Cd₂Ge₃O₈ (space group C2/m), ε_[100] = -1.2%, uniaxial; DFT-PBEsol (remark: doubtful); hole mass (harmonic mean over directions) 1.811 m_e
Li6Sr4TaNbN8 (space group C2); rMGGAC; hole mass (harmonic mean over directions) 1.869 m_e
C₉H₆FNO₃Te (space group P-1); rVV10 (remark: doubtful); hole mass (harmonic mean over directions) 2.630 m_e
rutile NiF2 (space group P42/mnm); MS-B86bl (remark: not the ground state); hole mass (harmonic mean over directions) 1.877 m_e; largest spin moment on one atom 1.773 μB; vs measured: ordered moment = 2 μB (rutile, for Ni)
1T-hafnium(IV) selenide, ε_[1-100] = +4.5%, uniaxial; r2SCAN+rVV10; hole mass (harmonic mean over directions) 0.552 m_e; energy relative to the unstrained cell 17.84 meV/atom; uniaxial stress, positive in tension 5.018 GPa
Sr3SnTe4 (space group Pmm2); mBJ; hole mass (harmonic mean over directions) 0.373 m_e
2H-tungsten(IV) selenide (space group P6₃/mmc), +1.12% shear, axes [11-20] and [1-100]; r2SCAN+rVV10; hole mass (harmonic mean over directions) 0.828 m_e; energy relative to the unstrained cell 0.645 meV/atom; shear stress 0.890 GPa; vs measured: WSe2 (monolayer, P63/mmc): hole mass = 0.45 m_e (monolayer, temperature dependence of Shubnikov-de Haas oscillation amplitude)
zinc selenogallate (ZnGa₂Se₄) (space group Fd-3m); DFT-r2SCAN; hole mass (harmonic mean over directions) 0.568 m_e
BaSrHfS₄ (space group Cmmm), (001) in-plane biaxial strain of +1%; DFT-HSE06 (remark: doubtful); hole mass (harmonic mean over directions) 0.841 m_e
GeH₃BCl₅PSi (space group P2₁/m), P = 1 GPa; rVV10 (remark: doubtful); hole mass (harmonic mean over directions) 1.604 m_e
Pb2HgS2Cl2 (space group C2/m), +3% biaxial strain in the (001) plane, other dimensions held; DFT-PBEsol; hole mass (harmonic mean over directions) 1.497 m_e; energy relative to the unstrained cell 9.942 meV/atom; mean in-plane stress, positive in tension 1.828 GPa
PbHgSe₂ (space group Pmc2₁); GLLB-SC; hole mass (harmonic mean over directions) 0.629 m_e
C₄H₁₀Br₂CuN₁₀ (space group P-1), P = 2 GPa; r2SCAN+rVV10 (remark: doubtful); hole mass (harmonic mean over directions) 2.692 m_e
Na4SrTe2F2 (space group P4/mmm); DFT (LDA); hole mass (harmonic mean over directions) 0.974 m_e
Ge2TeS3 (space group C2), -0.5% uniaxial strain along [010]; DFT-PBEsol (remark: doubtful); hole mass (harmonic mean over directions) 0.859 m_e
Pb₃Cl₄Br₂ (space group P-3m1); r2SCAN+rVV10 (remark: doubtful); hole mass (harmonic mean over directions) 2.006 m_e